Computed values

Calculations on TbHg2 in P6/mmm, no. 191 with r²SCAN+D4 yield a volume of 23.5 Å³/atom.

With r²SCAN+U, we obtain for MgMn3O4 in Pm-3m, no. 221 a volume of 10.6 Å³/atom.

With PBEsol, we obtain for Y2Ge in P-62m, no. 189 a volume of 24.7 Å³/atom.

Calculations on Rb2Te5 in C2/m, no. 12 with r²SCAN+rVV10 yield a volume of 39.1 Å³/atom.

Calculations on BaCuTe2 in P4/nmm, no. 129 with r²SCAN+rVV10 yield a volume of 30.4 Å³/atom.

Calculations on ordered ZnSnSb0.5P1.5 in C2, no. 5 with r2SCAN yield a volume of 24.6 Å³/atom.

With r²SCAN+rVV10, we obtain for CaScBi in P4/nmm, no. 129 a volume of 28.4 Å³/atom.

With HSE06+D3, we obtain for As4S3 in Pnma, no. 62 a volume of 24.0 Å³/atom. Measurements on it find a volume of 26.28 Å³/atom (diffraction).

Calculations on Si53B in F-43m, no. 216 with HSE06 yield a volume of 19.8 Å³/atom.

Calculations on Pb16MnTi15O48 in Fm-3m, no. 225 with r²SCANh yield a volume of 12.2 Å³/atom.

With r²SCAN+rVV10, we obtain for LiGe2Te3 in Pnma, no. 62 a volume of 26.7 Å³/atom.

With HSEsol, we obtain for In15RhTe8S16 in Cm, no. 8 (NM calculation) a volume of 30.9 Å³/atom.

Calculations on Na2MoO4 in Fd-3m with HSE06 yield a volume of 13.5 Å³/atom. When it is measured, the volume is 13.50 Å³/atom (298 K, diffraction).

Calculations on chalcopyrite TlCuS2 with r2SCAN yield a volume of 22.3 Å³/atom. Measurements on TlCuS2 (I-42d) find a volume of 21.87 Å³/atom (diffraction).

Calculations on Ir2Zn5 in C2/c, no. 15 with r2SCAN yield a volume of 14.0 Å³/atom.

With r²SCAN+rVV10, we obtain for CaPrCrO4 in Cmc21 a volume of 12.4 Å³/atom.